elementary step Rh(CO)<sub>2</sub>* → Rh(CO)* + CO* on RhAl(110) with mixed Al/Rh termination
functional: rev-vdW-DF2
remark: this method puts whole depositions too far uphill
reaction energy for separately adsorbed reactants and products: 0.37 eV

monoclinic HfO2 (P21/c), Tc on Hf's site, net spin 2 μB at charge -1 and 1 μB at charge -2
functional: hybrid DFT (HSE06)
remark: the host also self-traps holes; such values missed their lab check
luminescence band width at 0 K for capture of a hole by the defect with charge -2: 0.52 eV

titanium trialuminide (I4/mmm), Cl<sub>i</sub> migration
functional: r2SCAN+rVV10 on rescaled r2SCAN geometries
remark: not checked against measurements
activation energy for migration in the (001) plane neglecting zero-point energy: 0.33 eV
diffusion barrier in the (001) plane with r2SCAN zero-point correction: 0.30 eV

LiMg2Ga (Fm-3m)
functional: DFT (r2SCAN)
a-axis length: 6.616 angstrom
measured: a = 6.569 Å (diffraction)

reaction Ru(cymene)* + O* → Ru(cyclo[C(CH(CH3)2)CHCHC(CH2)CHCH])* + OH* on Ru(0001), cymene: p-cymene
functional: r2SCAN+rVV10//rev-vdW-DF2
remark: the same calculation in rev-vdW-DF2 missed its lab check; no saddle, and the path may rise further
barrier along the proposed path, relative to the separately adsorbed reactants: 1.60 eV

polar orthorhombic (Pca21) ZrO2 with N on 1.56% of the anion sites and F on 1.56% of the anion sites, stress-free, Zr32O62NF cell, single domain, axis 1 the long one and 3 along the polarization as counted from fluorite
functional: hybrid DFT (HSE06)
remark: not checked against measurements
piezoelectric modulus d<sub>33</sub>: -1.3 pm/V
piezoelectric modulus d<sub>31</sub>: -4.1 pm/V
piezoelectric modulus d<sub>32</sub>: -2.5 pm/V
piezoelectric modulus d<sub>15</sub>: -4.0 pm/V
piezoelectric modulus d<sub>24</sub>: 6.9 pm/V
film piezoelectric modulus d33,f under substrate clamping, along c: -3.17 pm/V

Rh self-diffusion along the coincidence interface of Rh(111) with N-terminated WC-type TaN(0001), matched at 16:13 surface cells, rotated by 13.9°, TaN strained by 1.5% and 1.5%
functional: DFT (PBEsol)
remark: the same calculation in r2SCAN missed its lab check; an idealized interface
Q along [-101] (formation + migration): 2.33 eV
Q along [1-21] (formation + migration): 2.33 eV

dissociative electron attachment to gas-phase CF<sub>3</sub>CF=CHF forming CF<sub>3</sub>CCHF⁻ + F, parent molecule: (Z)-1,2,3,3,3-pentafluoropropene
functional: B2GP-PLYP-D3(BJ)//ωB97X-D3(BJ)
remark: not checked against measurements
thermochemical threshold at 0 K: 2.50 eV

HBr on AlN(0001) with 75% of top Al sites capped by NH<sub>2</sub> and 25% by NH<sub>3</sub>, coverage 1.00 per nm², reacted: split into Br (unbound) and H (on N), 1 Br-H bond opened
functional: ωB97M-V//r2SCAN+rVV10
remark: not checked against measurements; the slab has an unscreened polarization field; other products may be lower
adsorption energy with surface reaction, referenced to the gas-phase molecule (exothermic negative): -1.25 eV

gas-phase reaction Ga(mmp) → Ga + mmp, mmp: 1-methoxy-2-methyl-2-propoxo
functional: a collision-limit estimate on ωB97M-V//PBE0-D3(BJ)
remark: not checked against measurements
log10 of the upper-bound first-order rate constant (s⁻¹) in the high-pressure limit at 200 °C: -29.6
log10 of the upper-bound first-order rate constant (s⁻¹) in the high-pressure limit at 300 °C: -21.5
log10 of the upper-bound first-order rate constant (s⁻¹) in the high-pressure limit at 400 °C: -15.7

Ru<sub>20</sub>Si<sub>80</sub> in the amorphous state, melt-quenched
functional: DFT (PBEsol)
remark: not fully relaxed; a learned potential made the glass
minimum Ru–Ru nearest-neighbour separation: 2.75 angstrom
shortest Ru–Si distance: 2.26 angstrom
minimum Si–Si nearest-neighbour separation: 2.29 angstrom

InGaZnO<sub>4</sub> (amorphous), O atom (neighbours Ga at 1.85 Å (which has 5 O), In at 2.08 Å (4 O), In at 2.10 Å (6 O); 3.79 Å from the defect) at an O vacancy (charge 0; the missing O was bonded to 3 In and 1 Ga; nearest metals In at 1.9 Å, In at 2.0 Å, In at 2.5 Å, Ga at 2.5 Å and Ga at 2.9 Å)
functional: HSE06 ΔSCF on r2SCAN geometries
remark: not checked against measurements; a learned potential made the glass
O 1s binding energy relative to the average for oxygen in the defect-free film: -0.26 eV

Mo(110) (clean surface), MoOCl4 adsorbed on a full inhibitor layer of butanethiol (bound by BuSH → C4H9S* + ½ H2; 5.9 per nm²), less one molecule per cell,, 1.54 nm² cell
functional: r2SCAN+rVV10
remark: the inhibitors move aside, over an unknown barrier
closest approach of the molecule's Cl to any surface Mo atom: 2.46 angstrom
closest approach of the molecule's O to any surface Mo atom: 2.06 angstrom
shortest Mo_mol···Mo_surf contact: 2.78 angstrom
height of the precursor's Mo relative to the undisturbed layer's topmost non-H atom: -4.7 angstrom
Q<sub>Bader</sub>(adsorbate): -2.46 e

O⁻ production by DEA to gas-phase TaO(OH)<sub>3</sub> with Ta(OH)<sub>3</sub> as the neutral fragment
functional: ωB97M-V//ωB97X-D3(BJ)
remark: not checked against measurements
thermochemical threshold at 0 K: 6.44 eV

Al-terminated CsCl-type NiAl(100) with an ordered adlayer of one H atom per primitive surface cell, primitive surface cell
functional: PBEsol + Boltzmann transport
remark: the same calculation in r2SCAN missed its lab check on pure metals; the layer's order was imposed; the layer has no moiré or disorder to scatter from
diffuse scattering fraction 1 - p (0 for specular scattering): 0.011
surface-scattering contribution to the resistivity–thickness product per surface, thick-film limit: 0.13 μΩ cm nm

Ga<sub>0.75</sub>Sc<sub>0.25</sub>N with 4.17% cation-site Gd doping in the layered-hexagonal (h-BN-type) phase, layers held planar, stress-free, one quasi-random Ga34Sc12Gd2N48 cell
functional: DFT (LDA)
remark: not checked against measurements
relative energy with respect to the wurtzite phase: 230.4 meV per formula unit

amorphous ternary oxide containing indium and zinc in a mole ratio of 1 to 2, Zn atom (bonded to 3 O; 2.83 Å from the defect) at interstitial H (charge -1; as H on metal; nearest metals Zn at 1.6 Å, In at 1.9 Å, Zn at 2.7 Å, Zn at 2.8 Å and Zn at 2.8 Å)
functional: HSE06 on r2SCAN geometries
remark: such values missed their lab check; a learned potential made the glass; the structure isn't a minimum in HSE06; usually not the lowest form at this charge
C_Q(⁶⁷Zn): 47.7 MHz

HfCp(NMe2)3 adsorbed on bare bixbyite Y2O3(111), coverage 0.52 per nm², intact
functional: ωB97M-V//r2SCAN+rVV10
remark: not checked against measurements
ΔE<sub>ads</sub> (negative means binding): -3.14 eV

iridium monosilicide(100) (Pnma), outer planes as cut: Si/Ir2/Si/Si at depths of 0.0/1.0/2.0/2.8 Å, axes: 5.6 × 3.3 × 6.3 Å
functional: RPBE//rev-vdW-DF2
remark: not checked against measurements
work function Φ: 4.81 eV
measured: IrSi (Pnma): work function 5.08 eV (photoemission in UHV)

oxidative attack of aqueous HO<sub>2</sub>⁻ on the Ge–Si bond of the Ge(SiH<sub>3</sub>)<sub>3</sub>–SiH<sub>3</sub> cluster model of SiGe, 3 further explicit waters, etchant at 1 mol/L, multistep oxidation
functional: PBE0-D3(BJ)/SMD//B3LYP-D4
remark: this method missed its lab check; the vibrations don't confirm a saddle; a lower path may exist; ωB97M-V's barriers for Ge and SiGe are far above those from measured etch rates
ΔG‡ at 25 °C (maximum rise in G from the reactants or any prior minimum): 37.6 kJ/mol
log₁₀(k<sub>TST</sub>/s⁻¹) per bond (25 °C, [etchant] = 1 M): 6.2

palladium (Fm-3m), S<sub>i</sub> migration, at the highest saddle for diffusion in three dimensions, S next to 4 Pd
functional: DFT (r2SCAN)
remark: run without spin, though r2SCAN would give the crystal moments
partial charge on sulfur from Bader analysis: -0.02 e
S Bader volume: 11.8 Å³

gaseous SiF(NH2), name: amidofluorosilicon
functional: PBE0-D3(BJ)//ωB97X-D3(BJ)
remark: not checked against measurements
vertical IE: 9.65 eV
IP_ad: 9.18 eV

Ge-Ge bond cleavage by H<sub>3</sub>PO<sub>4</sub> in the germanium cluster model Ge(GeH<sub>3</sub>)(OH)<sub>2</sub>-GeH<sub>3</sub> in water, 3 further explicit waters, etchant at 1 mol/L, associative path
functional: r2SCAN-D4/SMD//B3LYP-D4
remark: this method missed its lab check; in ωB97M-V/SMD it lies below a neighboring minimum, so is no barrier from that side
ΔG(TS3, 2 H transfers) vs. separated reactants at 25 °C: 101.3 kJ/mol

N vacancy near the amorphous Al<sub>2</sub>O<sub>3</sub>/amorphous Si<sub>3</sub>N<sub>4</sub> interface, 0.2 Å into the amorphous Si3N4 from interface 2, at a site bonded to 2 Al + 2 Si
functional: DFT (r2SCAN)
remark: one site in one model; the defect moves or rebonds away from this site; includes a wider rearrangement of the stack; the same calculation in HSE06 missed its lab check
U_eff = E(q+1) + E(q−1) − 2E(q) at q = +1: 0.75 eV